Within PBEsol, Co6RuPtC2 [P4/mmm] (remark: doubtful) is found to have a largest atomic spin magnetic moment of 1.130 μB. NaCoF4 [Cmmm] was studied in PBE, where its largest atomic spin magnetic moment equals 3.194 μB. Within PBEsol, cobalt monogermanide [Pm-3m] (in the unit cell of CoFe) is found to have a largest atomic spin magnetic moment of 0.499 μB, a Hill shear modulus of 26.07 GPa, an isotropic Young's modulus in the Voigt–Reuss–Hill (VRH) scheme of 75.67 GPa and a polycrystalline Poisson's ratio ν (Hill average) of 0.451. GdPd2P2 [I4/mmm] was studied in PBE, where its largest atomic spin magnetic moment equals 6.898 μB. Within HSE06, Hf2VN3 [P21/m] is found to have a largest atomic spin magnetic moment of 2.163 μB. CoTiF6 [Fm-3m] ((001)-plane biaxial strain: -4.5%) was studied in HSE06 (remark: not the ground state), where its largest atomic spin magnetic moment equals 2.568 μB. Within PBEsol, LiFeP2O7 [P21] (+3% biaxial strain in the (001) plane) is found to have a largest atomic spin magnetic moment of 4.067 μB, an E(ε) − E(0) of 6.264 meV per atom and a mean in-plane stress σ_∥ (positive = tensile) of 3.170 GPa. When unstrained LiFeP2O7 (P21) is measured, the ordered moment is 4.6 μB (for Fe, at 1.5 K). Sr2CdReO6 [Fm-3m] was studied in WC, where its largest atomic spin magnetic moment equals 0.545 μB. Ce2TaPO8 [Cm] was studied in PBE, where its largest atomic spin magnetic moment equals 0.885 μB. Cs3FeNi2F9 [P63/mmc] was studied in PBE+U, where its largest atomic spin magnetic moment equals 3.780 μB. iron vanadate-II (under +2.25% shear between [001] and [010]) was studied in revTPSS (remark: not the ground state), where its largest atomic spin magnetic moment equals 4.014 μB. Experiment gives unstrained FeVO4 (P-1) an ordered moment of 4.51 μB (for Fe, the largest of three sites, along the ellipse's major axis, at 2 K, by neutron diffraction). Within r²SCAN, LiFeZr2F11 [C2/m] is found to have a largest atomic spin magnetic moment of 3.720 μB.